DFT results

Calculations on BN2O4Rb2Y3 (space group R-3m) with r2SCAN+U ΔSCF, scaled to measurement yield an estimated E_abs (Ce³⁺, lowest 4f→5d) of 2.21 eV.
With r²SCAN, we obtain for NSr3Te (space group Cmcm) a magnetic moment of 0.00 μB per atom.
With r²SCAN, we obtain for BCa8O48Ru8Sr8Y7 (space group P1) a B_0 of 137 GPa.
Calculations on Ac2MgN4Si (space group P21/m) with r2SCAN+rVV10 yield a modulus of rigidity (G) of 68 GPa and a Young's modulus of elasticity of 175 GPa.
With an estimate of Ce³⁺'s light (PBEsol ΔSCF and a learned potential's force constants, scaled to measurement), we obtain for NaYZn(SO4)3 (space group R3c) a predicted energy of the 5d–4f luminescence of Ce³⁺ of 3.59 eV.
Calculations on FeSiTb (space group P4/nmm) with GGA-PBEsol yield an atomic volume of 17.2 Å³ per atom.
With r²SCAN, we obtain for interstitial oxygen in C3Ca20O42Si8 (space group P1) an interstitial oxygen binding energy of 0.48 eV and an excess volume of the cell with one added O atom over the pristine cell of 3.2 Å³.
In experiments on As4S3Se3 (amorphous), the optical gap is 2.0 eV. Calculations on As4S3Se3 (space group Cm) with G0W0 with spin-orbit coupling yield a calculated energy band gap of 1.26 eV.
With r²SCAN, we obtain for Mg5SSe3Te (space group P3m1) (elements: metals) (remark: another defect is cheaper) a lowest antisite pair formation energy of 7.18 eV.
With r²SCAN, we obtain for NiO2Pb (space group Imma) a magnetic moment of 0.00 μB per atom.
Calculations on Ca4Sb3Y (space group P-31m) with r²SCAN yield a density ρ of 4.20 g/cm3, an energy relative to competing phases of 63 meV/atom, a cohesive energy of 3.62 eV/atom and a D(E_F) of 0.34 per eV per atom.
Calculations on MgInO(PO4) (space group Pnma) with an optimally tuned hybrid (PBE-based) yield a tuned short-range Hartree–Fock exchange fraction of 28.0 % and a ⟨r²⟩ − ⟨r⟩² of the Wannier function used for tuning of 2.02 Å².
With r²SCAN, we obtain for Au9K2Mg (space group Pmmm) an atomic volume of 21.5 Å³ per atom.
Calculations on As3Ca3Ga (space group Pnma) with r²SCAN yield a ΔE_f of -1.20 eV/atom.
Calculations on Al5Cd2LiTe10 (space group P1) with r2SCAN+rVV10 yield a magnetic moment of 0.00 μB per atom.
Calculations on InN5Sc4 (space group I4/m) with HSE yield a calculated energy band gap of 2.00 eV.
With r2SCAN+rVV10, we obtain for In2MgSe4 (space group Imma) a magnetic moment of 0.00 μB per atom.
Calculations on Al5Co2Li4 (space group Cmcm) with r²SCAN (remark: the magnetic order is undecided) yield a maximum magnetic moment on an individual atom of 0.58 μB, a spontaneous magnetization of 0.00 T, an abs(P(E_F)) of 0.00 % and an energy change from FM to the most stable non-FM ordering of -4 meV per magnetic atom.
With r2SCAN+rVV10, we obtain for a (331)-oriented GeOs2V surface (space group Fm-3m) a vacuum work function of 4.54 eV.
With r²SCAN, we obtain for FN5Sc6 (space group C2/m) a modulus of rigidity (G) of 139 GPa and a Young's modulus of elasticity of 333 GPa.
With r²SCAN, we obtain for C3HfNbTa (space group P3m1) a B_0 of 298 GPa.
Calculations on AlBO3 (space group C2/c) with r²SCAN yield a density ρ of 3.81 g/cm3, an energy relative to competing phases of 51 meV/atom and a cohesive energy of 6.57 eV/atom.
With RPBE, we obtain for a (010)-oriented Ni13V3Zn2 surface (space group Cmmm) an energy of oxygen adsorption with the revised Perdew–Burke–Ernzerhof (RPBE) functional of 0.51 eV, a ΔE_ads(CO) at the RPBE level of -1.41 eV and a ΔE_O* − ΔE_CO* from RPBE of 1.93 eV.
With r²SCAN, we obtain for Fe4P2Zr (space group P42/mnm) an atomic volume of 12.8 Å³ per atom.